Simulation summary

With PBEsol, we obtain for TaFeGa5 [No. 123] ((001) biaxial strain, ε = -0.75%) a volume of 15 A^3/atom. Calculations on Cd3Mg2Se4Te [No. 44] with r2SCAN yield a calculated minimum direct energy gap of 1.331 eV. Calculations on Pb2Sn2TeSSe2 [No. 8] with rev-vdW-DF2 yield a calculated minimum direct energy gap of 0.632 eV. Calculations on Sc2CoAl [P4/mmm] (on the lattice of Sc2CoIn) with HISS yield a calculated electronic band gap of 0.0 eV. With r2SCAN, we obtain for Ca3SnNb2O9 [No. 164] a D_calc of 4.864 g/cm^3, a mean nearest-neighbour distance of 2.130 Å, an a-axis length of 5.684 Å, a unit-cell parameter c of 6.941 Å and a mean Sn-site bond distance (CN = 6) of 2.017 Å. With PET-MAD-S 1.6 (machine-learned potential), we obtain for R-Nb2O5 a volume of 14 A^3/atom. Measurements on Nb2O5 (C2/m) find a volume of 14.64 Å³/atom (diffraction). Calculations on HfTa2S2Se4 [No. 156] with optB88-vdW (remark: doubtful: it includes the strain energy of another functional's geometry) yield a formation energy from the elements of -1.1 eV atom⁻¹. With MACE-MPA-0 (machine-learned potential), we obtain for Zr2InSe4 [No. 10] a volume of 29 A^3/atom. With r2SCAN+D3(BJ), we obtain for ZnAl2SnN4 [No. 6] (Pm atomic arrangement with 62% mixed pairs) an E − E(Pm order, 46% unlike pairs) of 0.124 meV atom⁻¹. Calculations on V3Cr5 [No. 229] with AM05 yield a density of states within about 0.2 eV of the Fermi energy of 0.616 states/eV per atom. Calculations on Li3BiO4 [No. 13] with WC (remark: doubtful: it includes the strain energy of another functional's geometry) yield a formation energy from the elements of -1.5 eV atom⁻¹. With PET-OMAD-S+D3(BJ) (machine-learned potential), we obtain for SrAg2SnS4 [No. 23] (-2.4% axial strain along [010] at fixed cross-section) an E_strained − E_unstrained of 2.910 meV atom⁻¹ and a uniaxial normal stress (compression negative) of -1.847 GPa. Calculations on Ba2PbTe3 [No. 164] ((0001) biaxial strain, ε = -1%) with PBE0-1/3 yield a calculated minimum direct energy gap of 3.459 eV. With HSE06, we obtain for Mg3Hg2Se5 [No. 160] (with the lattice vectors of Cd3Hg2Se5) a calculated electronic band gap of 0.9 eV. With r2SCAN, we obtain for Ti5ZnSi2 [No. 139] a formation energy from the elements of -0.3 eV atom⁻¹. Calculations on LiAlO2 [No. 194] (under 4 GPa pressure) with HSE06 yield a volume of 9 A^3/atom. Measurements on LiAlO2 (P41212) at ambient pressure find a volume of 10.43 Å³/atom (345 K, diffraction). Calculations on Sc3Ru2Ga [No. 123] with MACE-MPA-0 (machine-learned potential) yield a GH of 59.72 GPa, a polycrystalline Young's modulus (Hill) of 151.5 GPa, a c11 of 215.0 GPa, a c12 of 66.61 GPa, a c13 of 66.95 GPa and a c33 of 159.7 GPa. With PBEsol, we obtain for AsGaCl6 [No. 148] a formation energy from the elements of -0.8 eV atom⁻¹. Calculations on CsNiO2 [No. 63] (AFM, alternating (001) planes) with r2SCAN yield a volume of 22 A^3/atom. Calculations on SnSb3 [No. 166] with r2SCAN yield a volume of 31 A^3/atom. With SevenNet-0+D3(BJ) (machine-learned potential), we obtain for Hf4ZrS5Se5 [No. 156] a c44 of 13.22 GPa and a ν (Hill average) of 0.262. Calculations on Gd6CoTe2 [P-62m] (-2% uniaxial strain along [0001]) with PBEsol yield a density of states within about 0.2 eV of the Fermi energy of 1.186 states/eV per atom, a spin polarization P close to the Fermi level of -17.72 %, a largest single-site spin moment (m_max) of 6.927 μ_B, an E_strained − E_unstrained of 2.698 meV atom⁻¹ and a uniaxial normal stress (compression negative) of -1.734 GPa. With MVS, we obtain for TaNbGaC [Pm] a density of states within about 0.2 eV of the Fermi energy of 0.334 states/eV per atom. Calculations on Ni6PtPd [No. 225] with PET-OMat-S (machine-learned potential) yield a speed of sound (longitudinal, polycrystalline) of 5.242 km s⁻¹, a speed of sound (shear waves, polycrystal) of 2.738 km s⁻¹ and a Debye temperature ΘD from the average sound velocity of 397.7 K. Calculations on Mg2ZnAs2 [No. 72] (+3% axial strain along [001] at fixed cross-section) with revPBE0 (remark: doubtful: the run may have ended in a false, metastable or unconverged electronic or spin state) yield a calculated minimum direct energy gap of 0.205 eV. With MS2, we obtain for VRu [Imma] a density of states within about 0.2 eV of the Fermi energy of 0.870 states/eV per atom and an average vF of 3.788 10⁵ m/s. With MACE-MPA-0 (machine-learned potential), we obtain for Rh4CuNiAl6 [No. 12] a bulk modulus K of 180 GPa. With rVV10, we obtain for W5Se6Te4 [No. 164] (with the lattice vectors of Pt5Se6Te4) a density of states within about 0.4 eV of the Fermi energy of 1.137 states/eV per atom, a GH of 16.71 GPa, a polycrystalline Young's modulus (Hill) of 44.42 GPa, a c11 of 69.41 GPa, a c12 of 34.99 GPa and a c13 of 74.67 GPa. Calculations on Sc3Ag3VTe8 [R-3m] (at 3 GPa) with PBEsol yield a total magnetic moment per atom of 0.1 μB per atom. With r2SCAN, we obtain for chalcopyrite ZnSnAs2 ((001) biaxial strain, ε = +0.75%) a volume of 25 A^3/atom. Measurements on unstrained ZnSnAs2 (I-42d) find a volume of 25.04 Å³/atom (diffraction). With HISS+SOC, we obtain for C4H6AuF6N2P [No. 205] (-1% strain applied along the [110] axis) a calculated electronic band gap of 6.0 eV. With LDA, we obtain for Pd2Zn3 [No. 164] a density of states within about 0.2 eV of the Fermi energy of 0.370 states/eV per atom.